Measurements on SiO2 (P42/mnm) find an optical gap of 8.75 eV (single crystal, 290 K, optical absorption threshold). We ran DD-RSH-CAM on α-quartz SiO$_{2}$ [P3$_{2}$21] and found that its computed E$_{g}$ (direct) is 11.11 eV and its median energy of optical excitations is 18.97 eV.

We ran PET-OMAD-S+D3(BJ) (machine-learned potential) on S1 Sb4 Se3 Te2 [R3m] and found that its formation enthalpy is -0.21 eV per atom.